* epsilon-HfH2 (I4/mmm): DFT-PBEsol mean atomic volume 9 Å³ per atom; vs experimental value: volume = 8.79 Å³/atom (diffraction)
* Ge2Zr3O10 (R-3m), at 2 GPa: DFT-PBEsol mean atomic volume 10 Å³ per atom
* Nb₃Ta₃CN₅ (P4mm): rev-vdW-DF2 calculated band gap E_g 0.0 eV
* Sr₂CsAsCl₂ (P-6m2), [0001], [1-100] shear strain component = +0.75%: GW (G0W0@PBE) calculated lowest direct band-gap energy E_dir 1.078 eV
* BaSnGe3O9 (P-6c2), at 4 GPa: DFT-PBEsol calculated lowest direct band-gap energy E_dir 3.255 eV
* FeMn₃Ca₆O₁₂ (R32): PBE+U enthalpy of formation -2.7 eV atom⁻¹
* LiH (Fm-3m): HSE06@PBE calculated lowest direct band-gap energy E_dir 3.976 eV
* Hf₂ScRbO₆ (Amm2), pressurized to 5 GPa: DFT-r2SCAN calculated lowest direct band-gap energy E_dir 4.195 eV
* CoZnO2 (Cm): MACE-MPA-0 (machine-learned potential) Debye temperature from elastic constants 384.1 K
* PtV₆Si (Pm-3): DFT-PBE (remark: doubtful) Voigt–Reuss–Hill shear modulus 91.32 GPa, Hill Young's modulus E_H 239.3 GPa, elastic tensor component C11 350.4 GPa, elastic tensor component C12 140.5 GPa, elastic tensor component C44 83.22 GPa, Poisson's ratio (Voigt–Reuss–Hill average) 0.310
* Al₄SbAs₃ (P-43m), biaxially strained by +1.5% in the (001) plane: GFN1-xTB (tight binding) lowest zone-center optical phonon frequency (negative if imaginary) 14.93 cm^-1
* Ru2CoNiPt4 (R-3m): DFT-r2SCAN magnetic moment per atom 0.6 μ_B/atom
* TiZrPb₂O₆ (Pmm2): SevenNet-0 (machine-learned potential) mean atomic volume 14 Å³ per atom
* fluorite-type CoSi₂, -1.5% axial strain in the [110] direction: DFT (LDA) DOS within ~0.2 eV of E_F 0.330 states/eV per atom, mean carrier speed at the Fermi energy 7.626 10⁵ m/s, strain energy 1.628 meV/atom, axial stress under uniaxial loading (tensile positive) -2.791 GPa
* KNaP2O6 (R3): DFT-PBE electron effective mass m* 0.50 m_0
* Sn₄C₃Ge (P3m1): PET-OMAD-S (machine-learned potential) (remark: doubtful: it includes the strain energy of another functional's geometry) enthalpy of formation 0.7 eV atom⁻¹
* LiYPCl (R3m), +0.75% biaxial strain in the (0001) plane: DFT (LDA) hole effective mass (harmonic mean over directions) 1.738 m_0
* NbTaLiKS₆ (R3): DFT-PBEsol enthalpy of formation -1.0 eV atom⁻¹
* GaAlSc₃N₅ (Imm2), biaxially strained by +1.5% in the (010) plane: DFT-HSE06 calculated band gap E_g 2.0 eV
* Zn₃CdSSe₃ (R3m), +1% axial strain in the [1-100] direction: DFT-r2SCAN mean atomic volume 23 Å³ per atom
* La2FeO4 (Fmmm): MACE-MPA-0 (machine-learned potential) (remark: not the ground state; doubtful) Debye temperature from elastic constants 350.4 K
* NiMgKO₆I (P312), biaxially strained by +2.4% in the (0001) plane: DFT-PBEsol electron effective mass m* 0.73 m_0
* InI₃, freestanding sheet: PBE0@PBE calculated lowest direct band-gap energy E_dir 3.625 eV
* GeSi₅N₈ (Pm), biaxially strained by -1.5% in the (010) plane: PET-MAD-S 1.6 (machine-learned potential) mean atomic volume 10 Å³ per atom
* NiLi₃C₄ (Immm): PET-OMat-S (machine-learned potential) Voigt–Reuss–Hill shear modulus 48.36 GPa, Hill Young's modulus E_H 117.7 GPa, Poisson's ratio (Voigt–Reuss–Hill average) 0.217, v_L (polycrystal) 7.148 km/s, speed of sound (shear waves, polycrystal) 4.299 km/s, Debye temperature from elastic constants 654.5 K
* BaSrCaMgSn2O8 (P3m1): DFT-PBE ρ 4.989 g/cm³, mean nearest-neighbour distance 2.075 Å, length of lattice vector a 5.861 Å, c-axis length 7.327 Å, ⟨d⟩ from the Sn site to its 4 NNs 1.961 Å
* Pb₅Ge₃O₈ (Cm), biaxially strained by -2% in the (010) plane: rev-vdW-DF2 mean atomic volume 17 Å³ per atom
* NaSbSeTe, freestanding sheet, uniaxial ε = -1.2% along the shortest lattice translation: PW91 calculated band gap E_g 0.3 eV
* Tl₄AsF (R-3m), +3% axial strain in the [11-20] direction: DFT-PBEsol c-axis length 18.33 Å, ρ 9.899 g/cm³, mean nearest-neighbour distance 2.687 Å, minimum first-shell distance around Tl 2.471 Å, longest center-to-vertex distance in the Tl coordination polyhedron 3.176 Å
* Ga₂SeS (Pmn2₁): DFT-PBE (remark: without LO-TO splitting) top zone-centre optical mode 349 cm^-1; vs experimental value: GaSe0.5S0.5 (alloy, layered hexagonal, P63/mmc): highest zone-centre phonon = 340 cm⁻¹ (Raman spectroscopy)
* MnCu₂Br₆, freestanding sheet, +0.75% equibiaxial in-plane strain: DFT-PBE magnetic moment per atom 0.3 μ_B/atom
* Ti₃C₂Si (P6₃/mmc), -0.5% axial strain in the [1-100] direction: DFT-r2SCAN mean atomic volume 12 Å³ per atom; vs experimental value: unstrained Ti3C2Si (P63/mmc): volume = 12.06 Å³/atom (diffraction)